DFT results

Formula & Space group & System & Method & Remark & Formation energy per atom [eV/atom] & measured \\
\hline
C3 Nb1 Ti1 W2 & P2/m, #10 & (2+2) SL & r²SCAN & - & -0.51 & - \\
Y3HfO & Pm-3m & - & HSE & doubtful: it includes the strain energy of another functional's geometry & -1.02 & - \\
AlVO4 & Fd-3m & - & DFT-LDA & doubtful: it includes the strain energy of another functional's geometry & -2.83 & - \\
Nd1 Pt2 Si2 & I4/mmm, #139 & - & mBEEF & - & -0.94 & - \\
S4 Sn1 Ti1 & C2/m, #12 & - & r²SCAN+D3(BJ) & - & -1.01 & - \\
V10PtRh & Pmma & 2 + 2 superlattice & PET-OMat-S (machine-learned potential) & - & -0.25 & - \\
MgAl₂S₄ (magnesium thioaluminate) & I4̄, #82 & - & PET-OMAD-S (machine-learned potential) & - & -1.19 & - \\
BaLi2Ga & R-3m & - & SevenNet-l3i5 (machine-learned potential) & - & -0.19 & - \\
Al3 Cu1 Pt2 & Cmmm, #65 & - & PET-OMat-S (machine-learned potential) & - & -0.72 & - \\
Mo2 Nb3 Ti2 & R3̄m, #166 & - & PET-OMat-S (machine-learned potential) & - & -0.05 & - \\
Ga1 Ir1 Ru1 Ti1 & R3̄m, #166 & (4+4) SL & SevenNet-l3i5 (machine-learned potential) & - & -0.69 & - \\
Bi1 Ta1 Zr2 & P4/mmm, #123 & - & r²SCAN & - & -0.18 & - \\
Ru2 Si1 & Pnma, #62 & - & r²SCAN+D3(BJ) & - & -0.43 & - \\
Ba1 Co2 Ga2 & I4/mmm, #139 & - & r²SCAN & doubtful: it includes the strain energy of another functional's geometry & -0.10 & - \\
Pb2CdSnSe4 & P2/m & - & SOGGA & - & -0.47 & - \\
Pt1 V5 & Cmmm, #65 & - & r²SCAN+SOC & doubtful: it includes the strain energy of another functional's geometry & -0.33 & - \\
Ge1 Sn1 Te2 & - & nanosheet & HSE & doubtful: it includes the strain energy of another functional's geometry & -0.08 & - \\
Al3 Co2 Mo1 & P4/mmm, #123 & - & r²SCAN & - & -0.40 & - \\
Nb2Co2SiGe & P21/m & 2 + 2 superlattice & MACE-MPA-0 (machine-learned potential) & - & -0.60 & - \\
Nb3 Sb1 & Pm3̄n, #223 & - & GGA-PBEsol & - & -0.34 & - \\
FeNiCo6Al4 & Pmmm & 2 + 2 superlattice & r²SCAN & doubtful: it includes the strain energy of another functional's geometry & -0.37 & - \\
UPS & P4/nmm & - & DFT-LDA & doubtful: it includes the strain energy of another functional's geometry & -1.22 & - \\
Al2 B1 C1 Zr6 & Fm3̄m, #225 & (1+1) SL & DFT-LDA & doubtful: it includes the strain energy of another functional's geometry & -0.45 & - \\
Al1 Pt1 Y2 & Amm2, #38 & - & HSE & doubtful: it includes the strain energy of another functional's geometry & -0.95 & - \\
MnFePt2Ni4 & P-4m2 & 2 + 2 superlattice & SevenNet-0 (machine-learned potential) & - & -0.14 & - \\
chalcopyrite-type zinc silicon phosphide & - & - & GGA-PBEsol & - & -0.31 & formation enthalpy = -123.9 kJ/mol \\
B2 HfRu & - & - & PET-OMat-S (machine-learned potential) & - & -0.79 & formation enthalpy = -183.6 kJ/mol, or -0.9514 eV/atom (calorimetry) \\
Ba2 S1 Se1 Sr2 Te2 & Pmm2, #25 & (1+1) SL & DFT-LDA & doubtful: it includes the strain energy of another functional's geometry & -2.04 & - \\
Cu3Au-type TiPt₃ & - & - & GGA-PBEsol & - & -0.88 & - \\
Cd2 Mg1 Se2 Te1 & Imm2, #44 & - & HSE & - & -0.88 & - \\
As4 Cr1 Mo1 & P3̄m1, #164 & (2+2) SL & DFT-LDA & - & -0.10 & - \\
ReSSe & F-43m & - & rSCAN & doubtful: it includes the strain energy of another functional's geometry & -0.57 & - \\